Calculated properties

Compound & Symmetry & Case & Theory & Remark & Result & measured \\
\hline
BaTa2O6 & P-31m & -1.5% biaxial strain in the (11-20) plane & HISS & - & theoretical minimum vertical band gap 6.966 eV & unstrained BaTa2O6 (tetragonal, P4/mbm): band gap 3.8 eV \\
SrPbCl4 & R-3m & 1 + 1 superlattice & PBEsol & - & harmonic mean of the directional hole effective masses 1.031 m_0; G$_H$ 13.81 GPa; E$_{Hill}$ 37.23 GPa; Voigt-Reuss-Hill Poisson ratio ν$_{VRH}$ 0.348; polycrystalline longitudinal sound velocity 3.673 km/s; shear sound speed (polycrystalline) 1.775 km/s & - \\
Sn4TeSeS6 & R3m & - & r2SCAN & - & formation energy from the elements -0.44 eV/atom & - \\
CaINSr & P$\bar{3}$m1 & -1.5% (0001) biaxial strain, out-of-plane dimension fixed & r2SCAN & - & lowest ω$_{opt}$(Γ) (< 0 if imaginary) 51.13 1/cm; average ε$_∞$ 5.162; n$_∞$ (orientational average) 2.272; optical anisotropy Δn (n$_e$ − n$_o$) 0.011 & - \\
CdP$_2$Si & I$\bar{4}$2d & +1.5% uniaxial deformation along [100], cell otherwise fixed & HSE06 & - & theoretical VBM–CBM gap 2.01 eV & unstrained CdP2Si (I-42d): band gap 2.2 eV \\
Cu2ZnPbSe4 & I-4 & - & optB88-vdW & - & theoretical VBM–CBM gap 0.00 eV & - \\
GeRu$_2$Zr & P4/mmm & - & PET-OMat-S (machine-learned potential) & doubtful: the cell and its end members may not have kept one structure & ΔE$_{mix}$ vs. Pm$\bar{3}$m RuGe and Pm$\bar{3}$m RuZr -94.79 meV per atom & - \\
Cu2CdSnS2Te2 & Fmm2 & - & LDA & - & D(E) averaged from about 0.2 eV below to about 0.2 eV above E$_F$ 0.096 states/eV per atom & - \\
AlMo$_2$Ti & Ama2 & - & PET-MAD-S 1.6 (machine-learned potential) & - & G$_H$ 96.37 GPa; E$_{Hill}$ 244.6 GPa; Voigt-Reuss-Hill Poisson ratio ν$_{VRH}$ 0.269; polycrystalline longitudinal sound velocity 6.517 km/s; shear sound speed (polycrystalline) 3.664 km/s; Debye characteristic temperature from elastic data 487.6 K & - \\
BiSb3In4O12 & Pm & - & r²SCAN+D4 & doubtful: it includes the strain energy of another functional's geometry & formation energy from the elements -1.56 eV/atom & - \\
CN$_3$Nb$_4$ & Fmm2 & - & OFR2 & - & formation energy from the elements -1.16 eV/atom & - \\
Zr2SSeTe2 & P3m1 & - & rVV10 & - & elastic stiffness coefficient c$_{33}$ 41.72 GPa; elastic stiffness coefficient c$_{44}$ 10.84 GPa; Voigt-Reuss-Hill Poisson ratio ν$_{VRH}$ 0.250 & - \\
B$_2$Ba$_2$O$_6$Sr & R$\bar{3}$m & - & r2SCAN & - & lowest ω$_{opt}$(Γ) (< 0 if imaginary) 78.06 1/cm; κ$_l$,avg (300 K) 1.564 W/m-K; c-axis lattice thermal conductivity at 300 K 1.668 W/m-K; κ$_l$,avg (300 K, no isotope scattering) 1.571 W/m-K & - \\
HInO$_3$Sr$_2$ & I4mm & - & r2SCAN & - & lowest ω$_{opt}$(Γ) (< 0 if imaginary) -53.49 1/cm; average ε$_∞$ 3.773; n$_∞$ (orientational average) 1.942; optical anisotropy Δn (n$_e$ − n$_o$) 0.014 & - \\
CdN$_2$Si & I$\bar{4}$2d & 5 GPa & r2SCAN & - & lowest ω$_{opt}$(Γ) (< 0 if imaginary) 130.2 1/cm; average ε$_∞$ 5.283; n$_∞$ (orientational average) 2.298; optical anisotropy Δn (n$_e$ − n$_o$) -0.061 & - \\
AgCo$_3$Ni$_2$ & P4/mmm & - & EAM (force field) & doubtful: it relaxed to a cell whose proportions differ from the given one's by over 8% & volume per atom 12.1 Å³/atom & - \\
CuGaV$_2$ & P4/mmm & - & HISS & - & theoretical VBM–CBM gap 0.00 eV & - \\
Mg$_2$N$_3$P & Cmc2$_1$ & - & r2SCAN & without LO-TO splitting & ω$_{max}$(Γ) 1003 1/cm & - \\
CsRbHOCl & P1 & - & r2SCAN & doubtful & shortest Cl–X distance (X in the first shell) 2.878 angstrom; largest Cl–ligand distance in the first coordination shell 2.878 angstrom & - \\
AlTa$_2$W$_2$ & I4/mmm & - & PBEsol+SOC & - & D(E) averaged from about 0.2 eV below to about 0.2 eV above E$_F$ 0.735 states/eV per atom & - \\
CaAu2InS4 & I-42m & - & BEEF-vdW & - & D(E) averaged from about 0.2 eV below to about 0.2 eV above E$_F$ 0.141 states/eV per atom & - \\
antifluorite Li$_2$O & - & - & WC & - & volume per atom 8.4 Å³/atom & volume 8.26 Å³/atom (diffraction) \\
Al$_7$Cu & P4/mmm & - & PET-OMat-S (machine-learned potential) & - & formation energy from the elements -0.01 eV/atom & - \\
tetragonal O$_3$PbTi & - & - & r2SCAN & - & κ$_l$,avg (300 K) 5.525 W/m-K; basal-plane (⊥ c) lattice thermal conductivity at T = 300 K 6.473 W/m-K; c-axis lattice thermal conductivity at 300 K 3.629 W/m-K; κ$_l$,avg (300 K, no isotope scattering) 5.539 W/m-K & thermal conductivity 2 W/(m K) (single crystal) \\
Hg$_2$Mg$_2$Sr & I4/mmm & - & r²SCAN+rVV10 & - & volume per atom 25.9 Å³/atom & - \\
Al$_3$BP$_4$ & R3m & - & evGW0@r²SCAN & - & theoretical minimum vertical band gap 2.223 eV & - \\
MgPd$_9$Zn$_2$ & P$\bar{3}$m1 & - & r²SCAN+SOC & - & volume per atom 14.7 Å³/atom & - \\
LaScCu2 & Fm-3m & - & PBEsol & - & D(E) averaged from about 0.2 eV below to about 0.2 eV above E$_F$ 0.920 states/eV per atom; Drude plasma energy ħω_p averaged over directions 4.651 eV; directionally averaged resistivity–mean free path product 10.61 10⁻¹⁶ Ω m² & - \\
montroydite (HgO) & - & - & evGW0@r²SCAN & - & theoretical minimum vertical band gap 3.246 eV & - \\
RbAsH2 & Cm & on the lattice of CsAsH2 & r2SCAN & - & theoretical VBM–CBM gap 1.71 eV & - \\
Cu$_4$PdSr & P$\bar{6}$m2 & - & PET-OMat-S (machine-learned potential) & - & volume per atom 16.7 Å³/atom & - \\
Ga3PAs2 & I-4m2 & +1.2% biaxial strain in the (001) plane & PBEsol & - & lowest ω$_{opt}$(Γ) (< 0 if imaginary) 73.02 1/cm; κ$_l$,avg (300 K) 29.30 W/m-K; basal-plane (⊥ c) lattice thermal conductivity at T = 300 K 32.24 W/m-K; κ$_l$,avg (300 K, no isotope scattering) 29.85 W/m-K & - \\